Compound & Space group & Case & Functional & Volume [Å^3/atom] & measured \\
\hline
HfZrTi2S8 & P422, tetragonal & - & DFT (PBEsol) & 18.9 & - \\
TaW & Pm-3m, cubic & - & PET-OMat-S (machine-learned potential) & 17.1 & - \\
α-Si3N4 & P31c, trigonal & -2.4% (0001) biaxial strain & r2SCAN+D3(BJ)-ATM & 10.0 & unstrained Si3N4 (P31c): volume = 10.49 Å³/atom (diffraction) \\
Pb5Se2Te3 & C2/m, monoclinic & +1% (001) biaxial strain & DFT (PBEsol) & 31.9 & - \\
ScCu2InO4 & P-3m1, trigonal & -1% (0001) biaxial strain & DFT-LDA & 12.6 & - \\
InAl3O6 & R-3 & - & DFT-LDA & 9.9 & - \\
InGaAl3N5 & R3m, rhombohedral & - & DFT (PBE) & 11.9 & - \\
SrFeO2 & P4/mmm & - & DFT (PBEsol) & 12.9 & volume = 13.84 Å³/atom (diffraction) \\